First-principles data

SevenNet-0 (machine-learned potential) gives KLiNb$_2$Se$_4$ (P$\bar{3}$m1, No. 164) (remark: without LO-TO splitting) a highest zone-center phonon frequency of 276 cm⁻¹.

GGA-PBEsol predicts that zinc blende indium monophosphide (F$\bar{4}$3m, No. 216) (under biaxial strain of -1% in the (001) plane) (remark: without LO-TO splitting) has a highest zone-center phonon frequency of 304 cm⁻¹. Measurements on unstrained InP (zinc blende, F-43m) find a highest zone-centre phonon of 302 cm⁻¹ (confocal micro-Raman).

GGA-PBEsol gives AlB2 (P6/mmm) (-1.5% biaxial strain in the (0001) plane) (remark: without LO-TO splitting) a highest zone-center phonon frequency of 1048 cm⁻¹. In the lab, unstrained AlB2 (hexagonal AlB2-type, P6/mmm) shows a highest zone-centre phonon of 980 cm⁻¹ (Raman scattering).

PET-MAD-S 1.6 (machine-learned potential) predicts that Na$_2$MgZnAs$_2$ (P$\bar{4}$m2, No. 115) (under biaxial strain of -1% in the (001) plane) (remark: without LO-TO splitting) has a highest zone-center phonon frequency of 315 cm⁻¹.

PBE+D3(BJ) gives HfSeTe (P2/m, No. 10) (-2.4% uniaxial strain parallel to [100]) (remark: without LO-TO splitting) a highest zone-center phonon frequency of 205 cm⁻¹.

DFT-LDA predicts that PbSiAs$_2$ (R3m, No. 160) (under biaxial strain of +1.5% in the (0001) plane) (remark: without LO-TO splitting) has a highest zone-center phonon frequency of 433 cm⁻¹.

MACE-MPA-0 (machine-learned potential) predicts that YSc2In3N6 (Cm) (remark: without LO-TO splitting) has a highest zone-center phonon frequency of 553 cm⁻¹.

PW91 predicts that MnCo$_2$ (P$\bar{3}$m1, No. 164) (pressurized to 2.5 GPa) (remark: without LO-TO splitting) has a highest zone-center phonon frequency of 305 cm⁻¹.

MACE-MPA-0 (machine-learned potential) predicts that Cd$_2$AsCl (P3m1, No. 156) (+2% uniaxial strain parallel to [0001]) (remark: doubtful: it relaxed to a cell whose proportions differ from the given one's by over 8%; without LO-TO splitting) has a highest zone-center phonon frequency of 207 cm⁻¹.

PET-MAD-S 1.6 (machine-learned potential) predicts that SiGe (Pmm2, No. 25) (remark: without LO-TO splitting) has a highest zone-center phonon frequency of 473 cm⁻¹. Experiment gives Si0.5Ge0.5 (diamond-type random alloy, Fd-3m) a highest zone-centre phonon of 490 cm⁻¹ (film, 300 K, Raman scattering).

EAM (force field) gives Co$_2$FeMg (Fm$\bar{3}$m, No. 225) (remark: without LO-TO splitting) a highest zone-center phonon frequency of 395 cm⁻¹.

r²SCAN predicts that aluminium orthophosphate (I$\bar{4}$, No. 82) (under biaxial strain of +2% in the (001) plane) (remark: without LO-TO splitting) has a highest zone-center phonon frequency of 1127 cm⁻¹.

MACE-MPA-0 (machine-learned potential) predicts that zirconium(IV) carbide (Fm$\bar{3}$m, No. 225) (same cell size and shape as NbC) (remark: without LO-TO splitting) has a highest zone-center phonon frequency of 477 cm⁻¹.

PET-OMat-S (machine-learned potential) predicts that Ru$_4$Ge$_3$C (R3, No. 146) ([0001] axis strained by +1.5%, remaining dimensions unchanged) (remark: without LO-TO splitting) has a highest zone-center phonon frequency of 534 cm⁻¹.

GGA-PBE gives GeSi$_2$N$_4$ (R3m, No. 160) (-1.5% uniaxial strain parallel to [0001]) (remark: without LO-TO splitting) a highest zone-center phonon frequency of 925 cm⁻¹.

GGA-PBEsol predicts that BaSrZr$_2$O$_6$ (R3m, No. 160) (remark: without LO-TO splitting) has a highest zone-center phonon frequency of 819 cm⁻¹.

PBE+D3(BJ) predicts that germanium disulphide (P4$_2$/nmc, No. 137) (remark: without LO-TO splitting) has a highest zone-center phonon frequency of 449 cm⁻¹.

EAM (force field) gives Fe$_3$Pd$_5$ (Pmm2, No. 25) (remark: without LO-TO splitting) a highest zone-center phonon frequency of 244 cm⁻¹.

MACE-MPA-0 (machine-learned potential) gives Cu$_6$InSn (P4/mmm, No. 123) (remark: without LO-TO splitting) a highest zone-center phonon frequency of 189 cm⁻¹.

CHGNet 0.3.0 (machine-learned potential) gives a two-dimensional (2D) nanosheet of MoSSe (in-plane strain: +0.5%, biaxial) (remark: without LO-TO splitting) a highest zone-center phonon frequency of 372 cm⁻¹.

GGA-PBEsol predicts that ZrCd$_2$ (I4/mmm, No. 139) (remark: without LO-TO splitting) has a highest zone-center phonon frequency of 157 cm⁻¹.

SevenNet-0 (machine-learned potential) predicts that CdZnO$_2$ (P$\bar{4}$m2, No. 115) (same cell size and shape as MgZnO$_2$) (remark: without LO-TO splitting) has a highest zone-center phonon frequency of 578 cm⁻¹.

GGA-PBE predicts that Li$_2$ScInO$_4$ (I$\bar{4}$m2, No. 119) (remark: without LO-TO splitting) has a highest zone-center phonon frequency of 563 cm⁻¹.

PET-OMat-S (machine-learned potential) gives PtCd$_4$ (Ccce, No. 68) (remark: without LO-TO splitting) a highest zone-center phonon frequency of 161 cm⁻¹.

MACE-MPA-0 (machine-learned potential) gives Ag$_4$Bi (Ccce, No. 68) (remark: without LO-TO splitting) a highest zone-center phonon frequency of 151 cm⁻¹.

GGA-PBEsol predicts that marcasite-type RuAs2 (Pnnm) (+2.4% biaxial strain in the (001) plane, other dimensions held) (remark: without LO-TO splitting) has a highest zone-center phonon frequency of 280 cm⁻¹.

MACE-MPA-0 (machine-learned potential) predicts that TiMoSi$_2$ (Pmm2, No. 25) (remark: doubtful: it relaxed to a cell whose proportions differ from the given one's by over 8%; without LO-TO splitting) has a highest zone-center phonon frequency of 321 cm⁻¹.

MACE-MPA-0 (machine-learned potential) gives Mg3SbBi (P3m1) (+1.6% biaxial strain in the (0001) plane) (remark: without LO-TO splitting) a highest zone-center phonon frequency of 210 cm⁻¹.

GGA-PBE predicts that fluorite-type lanthanum dihydride (Fm$\bar{3}$m, No. 225) (remark: without LO-TO splitting) has a highest zone-center phonon frequency of 937 cm⁻¹.

rigid-ion Morse (force field) predicts that gadolinium sesquioxide (P$\bar{4}$m2, No. 115) (remark: without LO-TO splitting) has a highest zone-center phonon frequency of 600 cm⁻¹. Measurements on Gd2O3 (Ia-3) find a highest zone-centre phonon of 569 cm⁻¹ (powder, Raman).

r²SCAN gives ScPb$_2$NbO$_6$ (P4/mmm, No. 123) (remark: without LO-TO splitting) a highest zone-center phonon frequency of 750 cm⁻¹.

r²SCAN gives hcp copper (P6$_3$/mmc, No. 194) (under biaxial strain of +2.4% in the (11$\bar{2}$0) plane) (remark: without LO-TO splitting) a highest zone-center phonon frequency of 232 cm⁻¹.